{"compound": "cesium barium bromide CsBa2Br5", "space_group": "P21/c", "method": "r2SCAN+rVV10", "calculated least direct gap [eV]": 4.96}
{"compound": "BaSn(AsO4)2", "space_group": "P-3", "method": "r2SCAN", "calculated least direct gap [eV]": 3.85, "calculated band gap with spin-orbit coupling [eV]": 3.62}
{"compound": "Na3Er2TmTe6", "space_group": "C2/m", "method": "HSE06", "remark": "4f levels left out", "calculated least direct gap [eV]": 2.53, "calculated band gap with spin-orbit coupling [eV]": 1.51, "calculated least direct gap with spin-orbit coupling [eV]": 2.39}
{"compound": "francium manganese fluoride Fr4Mn3F10", "space_group": "I4/mmm", "method": "HSE06", "calculated least direct gap [eV]": 5.26, "calculated band gap with spin-orbit coupling [eV]": 5.16}
{"compound": "CdSnO3", "space_group": "Pnma", "method": "HSE06", "calculated least direct gap [eV]": 2.57, "calculated band gap with spin-orbit coupling [eV]": 2.57, "calculated least direct gap with spin-orbit coupling [eV]": 2.57, "experiment": "band gap = 3.0 eV (powder)"}
{"compound": "CsLaGe2Br8", "space_group": "P-1", "method": "HSE06", "calculated least direct gap [eV]": 3.89, "calculated band gap with spin-orbit coupling [eV]": 3.66}
{"compound": "copper palladium fluoride CuPdF5", "space_group": "Immm", "method": "HSE06", "calculated least direct gap [eV]": 1.75}
{"compound": "CoSbAsO6", "space_group": "P-31c", "method": "HSE06", "calculated least direct gap [eV]": 3.62, "calculated band gap with spin-orbit coupling [eV]": 3.54}
{"compound": "lead protactinium uranium sulfide PbPaUS6", "space_group": "P-31c", "method": "HSE06", "calculated least direct gap [eV]": 1.42}
{"compound": "barium chromium fluoride BaCrF5", "space_group": "C2/c", "method": "r2SCAN+U", "calculated least direct gap [eV]": 3.19}
{"compound": "KCeZnTe3", "space_group": "Cmcm", "method": "HSE06", "calculated least direct gap [eV]": 2.31}
{"compound": "Ba2GeTe5", "space_group": "Cm", "method": "HSE06", "calculated least direct gap [eV]": 0.83, "calculated band gap with spin-orbit coupling [eV]": 0.61, "calculated least direct gap with spin-orbit coupling [eV]": 0.83}
{"compound": "CuAsSe", "space_group": "Pnma", "method": "HSE06", "calculated least direct gap [eV]": 0.23, "calculated band gap with spin-orbit coupling [eV]": 0.09, "calculated least direct gap with spin-orbit coupling [eV]": 0.16}
{"compound": "Mn2OF2", "space_group": "P1", "method": "HSE06", "calculated least direct gap [eV]": 2.78}
{"compound": "ThPu2O6", "space_group": "P-3m1", "method": "HSE06", "calculated least direct gap [eV]": 2.96}
{"compound": "Sr3TeO6", "space_group": "R-3", "method": "HSE06", "calculated least direct gap [eV]": 4.70, "calculated band gap with spin-orbit coupling [eV]": 4.55, "calculated least direct gap with spin-orbit coupling [eV]": 4.70}
{"compound": "AlNbBr8", "space_group": "Cmcm", "method": "HSE06", "calculated least direct gap [eV]": 2.47, "calculated band gap with spin-orbit coupling [eV]": 2.40}
{"compound": "Cs2ReOCl5", "space_group": "I4mm", "method": "HSE06", "calculated least direct gap [eV]": 2.15, "calculated band gap with spin-orbit coupling [eV]": 2.19, "calculated least direct gap with spin-orbit coupling [eV]": 2.19}
{"compound": "strontium cobalt palladium oxide Sr2CoPdO6", "space_group": "P-1", "method": "HSE06", "calculated least direct gap [eV]": 0.86}
{"compound": "Ba12Cl5F19", "space_group": "P-62m", "method": "HSE06", "calculated least direct gap [eV]": 7.45, "calculated band gap with spin-orbit coupling [eV]": 7.40}
{"compound": "rubidium barium cadmium selenide Rb2BaCd2Se4", "space_group": "C2/m", "method": "r2SCAN+rVV10", "calculated least direct gap [eV]": 1.67}
{"compound": "rutile NiF2", "space_group": "P42/mnm", "method": "HSE06", "calculated least direct gap [eV]": 5.98, "experiment": "band gap = 9.0 eV"}
{"compound": "AgNiSbS3", "space_group": "P212121", "method": "HSE06", "calculated least direct gap [eV]": 1.78, "calculated band gap with spin-orbit coupling [eV]": 1.71, "calculated least direct gap with spin-orbit coupling [eV]": 1.77}
{"compound": "UOS", "space_group": "P4/nmm", "method": "HSE06", "calculated least direct gap [eV]": 0.89}
{"compound": "nickel palladium oxide Ni3PdO6", "space_group": "R3", "method": "HSE06", "calculated least direct gap [eV]": 1.69}
{"compound": "cesium potassium copper oxide Cs2K4Cu2O5", "space_group": "C2/m", "method": "r2SCAN", "calculated least direct gap [eV]": 0.78}
{"compound": "Na-Mg-Bi compound NaMg4Bi3", "space_group": "R-3m", "method": "HSE06", "calculated least direct gap [eV]": 0.50, "calculated band gap with spin-orbit coupling [eV]": 0.00}
{"compound": "K2MoI4O14", "space_group": "C2/c", "method": "HSE06", "calculated least direct gap [eV]": 4.45, "calculated band gap with spin-orbit coupling [eV]": 4.33, "calculated least direct gap with spin-orbit coupling [eV]": 4.42}
{"compound": "strontium magnesium ruthenium oxide Sr3MgRu2O9", "space_group": "P-3m1", "method": "HSE06", "calculated least direct gap [eV]": 2.62}
{"compound": "Ba2Sr2BiSbO", "space_group": "I4mm", "method": "GW (G₀W₀@r2SCAN)", "calculated least direct gap [eV]": 1.42, "quasiparticle weight at valence top": 0.76, "quasiparticle weight at conduction bottom": 0.78, "calculated band gap with spin-orbit coupling [eV]": 1.01, "calculated least direct gap with spin-orbit coupling [eV]": 1.01}
{"compound": "EuOBr", "space_group": "P4/nmm", "method": "HSE06", "calculated least direct gap [eV]": 2.32}
{"compound": "rhombohedral B4C", "space_group": "R-3m", "method": "GW (G₀W₀@r2SCAN)", "calculated least direct gap [eV]": 2.68, "quasiparticle weight at valence top": 0.79, "quasiparticle weight at conduction bottom": 0.78, "experiment": "band gap = 2.0 eV (icosahedral)"}